Compound, Symmetry, Case, Theory, Volume per atom [Å³ per atom], observed
Ba3V2IrO9, P63/mmc, -, PBE+U, 13.4, -
rock-salt lead selenide, Fm-3m, -, MACE-MPA-0 (machine-learned potential), 30.2, "volume = 28.45 Å³/atom (120 K, diffraction)"
monoclinic Al2Ta3C5, C2/m, -, PET-MAD-S 1.6 (machine-learned potential), 10.5, -
rock-salt HgS, Fm-3m, at 4 GPa, PBEsol+D3(BJ)+SOC, 18.8, HgS (F-43m) at ambient pressure: volume = 25.05 Å³/atom (diffraction)
CuPt-ordered In0.5Al0.5P, -, "biaxial ε∥ = -3.6%, (0001) plane", PET-MAD-S 1.6 (machine-learned potential), 21.8, -
orthorhombic ordered Ta0.5Nb0.5P, Imm2, -, SevenNet-l3i5 (machine-learned potential), 16.0, -
orthorhombic WVS4, Cmmm, -, PBE, 18.1, -
trigonal NbW3SSe7, P3m1, -, GFN1-xTB (tight binding), 18.3, -
Co5Pd, Amm2, +1.5% biaxial strain in the (001) plane, PBEsol, 11.4, -
tetragonal Cd3SeTe2, I-4m2, "biaxial ε∥ = -1.6%, (001) plane", PBEsol, 31.8, -
monoclinic zinc pyroarsenate, C2/m, "biaxial ε∥ = -2.4%, (010) plane", PBE, 12.3, "unstrained Zn2As2O7 (C2/c): volume = 12.13 Å³/atom (240 K, diffraction)"
Pu2C3-type yttrium sesquicarbide, -, -, PET-OMat-S (machine-learned potential), 14.0, -